N6SO2 (C2/c): calculated and measured properties

Volume
- calculated, r²SCAN+rVV10: 14.1 Å³/atom
- experiment: 14.70 Å³/atom (150 K, diffraction)